When CdSc₄P₄S in R3m is calculated with WC, the E_f is -0.92 eV atom⁻¹.

When Mg2CdZn2Te5 in I-4m2 is calculated with r2SCAN, the mean atomic volume is 31.9 Å³ per atom.

We ran r2SCAN on silver indium gallium sulfide (Ag₂InGaS₄) in I-42m (remark: doubtful: two programs disagree under PBEsol) and found that its κph ∥ c at 300 K is 0.783 W/m·K.

When the Mo-W-Ir-Cu compound MoWIrCu in F222 is calculated with HSE06, the calculated bandgap is 0.00 eV.

When the Ti-V compound Ti₅V in P-62m is calculated with PET-OMAD-S (machine-learned potential), the E_f is 0.06 eV atom⁻¹.

When ordered Cd₀.₈Zn₀.₂Se in I-4m2 is calculated with revTPSS, the calculated Eg (direct) is 0.812 eV.

When Nb2W4Mo3 in P-3m1 is calculated with PBEsol, the second-order elastic constant C33 is 409.2 GPa, the second-order elastic constant C44 is 140.7 GPa, the νH is 0.307, the polycrystalline longitudinal sound velocity is 5.589 km/s, the transverse sound velocity vt of the polycrystalline aggregate is 2.950 km/s and the ΘD (elastic) is 390.4 K.

We ran r2SCAN on Fr2NaTl3Cl6 in Amm2 and found that its E_f is -1.58 eV atom⁻¹.

When TiCu2 in P6/mmm is calculated with MACE-MPA-0 (machine-learned potential), the second-order elastic constant C44 is 28.73 GPa, the νH is 0.347, the polycrystalline longitudinal sound velocity is 5.476 km/s, the transverse sound velocity vt of the polycrystalline aggregate is 2.647 km/s and the ΘD (elastic) is 371.4 K.

We ran PBEsol on CdMg₃S₂Te₂ in Pm ((001) plane strained biaxially by +1.5%, remaining dimensions unchanged) and found that its energy relative to the unstrained structure is 3.859 meV atom⁻¹ and its mean biaxial stress (tension positive) is 1.428 GPa.

We ran revTPSS on the Ir-Al-Cu compound IrAlCu₂ in P4mm and found that its mean atomic volume is 12.5 Å³ per atom.

When the Mn-Cu compound MnCu₅ in Cmmm is calculated with HSE06 (remark: without LO-TO splitting), the ω_max(Γ) is 233 1/cm.

Experiment gives unstrained Ta2Si (I4/mcm) a band gap of 0 eV (metallic, no gap). We ran HSE06 on Ta2Si in I4/mcm (+2.4% uniaxial strain along [100], other dimensions held) and found that its calculated bandgap is 0.00 eV.

When Sc6O in P-31m (at 2 GPa) is calculated with PBEsol, the lowest zone-center optical phonon frequency (negative if imaginary) is 155.8 1/cm.

When the Rb-K-Li-Bi compound RbKLiBi in P2₁/m is calculated with SCAN, the E_f is -0.49 eV atom⁻¹.

When MgAuP in P4/nmm is calculated with PBEsol, the mean density of states in a window of roughly ±0.2 eV centred on EF is 0.120 states/eV per atom.

When cobalt selenide (CoSe) in P6₃/mmc is calculated with r2SCAN, the ρλ along the c-axis is 6.070 10⁻¹⁶ Ω m².

When Nb4V2C3 in P31m is calculated with SevenNet-l3i5 (machine-learned potential), the isotropic shear modulus μ (Hill approximation) is 69.51 GPa, the modulus of elasticity (Hill average) is 185.6 GPa, the second-order elastic constant C11 is 271.6 GPa, the second-order elastic constant C12 is 110.5 GPa, the second-order elastic constant C13 is 152.1 GPa and the second-order elastic constant C33 is 335.0 GPa.

When RbClF₂ in C2/m is calculated with r2SCAN0, the calculated bandgap is 6.59 eV.

In the lab, TiCo2Ga (Fm-3m) shows a volume of 12.50 Å³/atom (diffraction). We ran r2SCAN-L on full-Heusler TiCo₂Ga and found that its mean atomic volume is 12.2 Å³ per atom.

We ran rVV10 on CuSiO3 in Pmma (+1.5% uniaxial strain along [010]) (remark: not the ground state) and found that its maximum local spin moment is 0.665 μ_B, its energy relative to the unstrained structure is 2.605 meV atom⁻¹ and its uniaxial stress (tension positive) is 4.713 GPa.

We ran optB86b-vdW on calcium indium germanide (CaInGe) in C2/m (in the SrInGe lattice) and found that its mean density of states in a window of roughly ±0.2 eV centred on EF is 0.310 states/eV per atom.

We ran r2SCAN on RbLiMgTe2 in I-4m2 and found that its E_f is -1.25 eV atom⁻¹.

When chalcopyrite ZnGeAs₂ in I-42d (uniaxial strain ε = -1% along [100]) is calculated with PBEsol, the lowest zone-center optical phonon frequency (negative if imaginary) is 65.96 1/cm.

We ran HSE06 on K₂Ca₂SbBi in P4mm and found that its bulk modulus B0 is 19 GPa.

We ran HSE06 on HgBe₃S₂Te₂ in Cm and found that its E_f is -0.60 eV atom⁻¹.

When B₄PAsSb₂ in I-42m ((001) biaxial strain, ε = -1.5%) is calculated with r2SCAN, the energy relative to the unstrained structure is 6.148 meV atom⁻¹ and the mean biaxial stress (tension positive) is -4.359 GPa.

We ran r2SCAN on yttrium titanium carbide (YTiC) in P4/nmm (in the YTiO lattice) and found that its calculated bandgap is 0.00 eV.

We ran rVV10 on tungsten hafnium telluride (WHf₃Te₈) in P-6m2 and found that its mean density of states in a window of roughly ±0.4 eV centred on EF is 0.378 states/eV per atom, its isotropic shear modulus μ (Hill approximation) is 16.63 GPa, its modulus of elasticity (Hill average) is 43.02 GPa, its second-order elastic constant C11 is 87.73 GPa, its second-order elastic constant C12 is 31.48 GPa and its second-order elastic constant C13 is 12.89 GPa.

In experiments on Bi2Te3 (R-3m), the formation enthalpy is -77.4 kJ/mol (298 K). We ran rVV10 on rhombohedral Bi2Te3 in R-3m and found that its E_f is -0.23 eV atom⁻¹.

When PdCoO₂ delafossite (under uniaxial strain of +1.5% in the [0001] direction, other dimensions fixed) is calculated with WC, the mean density of states in a window of roughly ±0.2 eV centred on EF is 0.201 states/eV per atom and the average band velocity magnitude at EF is 4.373 10⁵ m/s.

When MgTlF3 in Pm-3m (at 4 GPa) is calculated with r2SCAN, the mean atomic volume is 13.0 Å³ per atom.